CaSi2B2O8 (Pnma) was studied in revPBE+D3, where its volume per atom equals 10.6 Å^3/atom. Measurements on it find a volume of 10.46 Å³/atom (diffraction).
Within r2SCAN+D3, Fe4O5 (#63) is found to have a volume per atom of 9.7 Å^3/atom. In experiments on it, the volume is 9.94 Å³/atom (diffraction).
Within r2SCAN+D3, Nd3Ni13B2 (#191) is found to have a volume per atom of 12.8 Å^3/atom. Measurements on it find a volume of 13.14 Å³/atom (diffraction).
Cr (Im-3m) was studied in BLYP, where its volume per atom equals 12.2 Å^3/atom. Experiment gives it a volume of 11.99 Å³/atom (diffraction).